Calculated properties

## La4NiIn3 (space group Pmm2)
MACE-MPA-0 (machine-learned potential) results
lowest optical phonon at the zone centre (negative if imaginary): 26.62 cm⁻¹

## Ru₂GeSn (space group #123)
GGA-PBEsol results
energy of formation: -0.2 eV per atom

## CuInC4N4 (space group P-43m)
r²SCAN results
static permittivity: 3

## delafossite AgInO2 (space group R-3m), -1% uniaxial strain along [11-20]
GGA-PBEsol results
volume: 15 Å³ per atom
expt.: unstrained AgInO2 (R-3m): volume = 14.63 Å³/atom (diffraction)